Computed values

Formula & Symmetry & Method & Remark & Result \\
\hline
HKMG stack (MoC gate, 2.8 nm HfO2, 0.7 nm SiO2 interlayer) with 1 Al at the cap plane, 3 atom(s) missing from the O plane, 4 missing from the contact plane and 2 N present in the second plane & - & our DFT code (PBE) & - & threshold voltage 0.611 V; log10 of the gate leakage current density -10.6 A/cm²; channel sheet carrier density 0.990 10¹²/cm²; Φ_m,eff 4.83 eV; W_sep 8.03 J/m2 \\
HfO2: monoclinic HfO2 with 1 Ag, 1 F and 1 H added, in charge state +2, structure f63fd0 & - & our DFT code (PBEsol) & - & relative energy (starting structure = 0) -1.12 eV \\
Cs2PdPt2S4 & Cmcm, No. 63 & r2SCAN+rVV10 & - & formation enthalpy -0.89 eV atom⁻¹ \\
H/Ge1Si2/H under 1% tensile strain at a hole density of 1.65×10¹³ cm⁻² & - & VASP (PBE, rigid bands) & - & Stark shift ΔE_g 88 meV \\
TiC/HfO2 (1.8 nm)/SiO2 (0.7 nm) stack with 3 N in the O plane, 4 Al in the contact plane and 2 B in the second plane & - & drift-diffusion with the PBEsol/HSE06 barrier & - & threshold voltage 0.210 V \\
ErSeI & Pmmn & rev-vdW-DF2 & 4f moments left out & magnetic moment per atom 0.00 Bohr magnetons per atom \\
H|Si2|Cl at +1% strain with 5×10¹² holes per cm² & - & our DFT code (LDA, charged gate) & - & Stark shift ΔE_g -29 meV; gate electrode voltage -0.753 V; capacitance equivalent thickness 1.80 nm \\
PtAu(001) surface & Pm, No. 6 & DFT-PBE & - & surface energy per unit area 0.98 J/m2 \\
thallium bismuth ditelluride & R-3m, No. 166 & DFT-r2SCAN & - & magnetic moment per atom 0.00 Bohr magnetons per atom \\
BaZnBr4 & Pnna, No. 52 & a hybrid's calculation of manganese's light (HSE06 ΔSCF on r2SCAN+U's structure, scaled to measurement) & - & Mn²⁺ emission energy 2.27 eV \\
Ca4O3(OH)2 & P-3m1, No. 164 & r2SCAN+rVV10 & - & ε_STH − ε_VBM 1.39 eV; self-trapping energy E_ST of a hole 0.39 eV \\
Y2O2ICl & P4mm, No. 99 & r2SCAN+rVV10 & - & mass density 5.02 g cm⁻³; energy relative to competing phases 24 meV atom⁻¹; cohesive energy (E_coh) 6.11 eV atom⁻¹ \\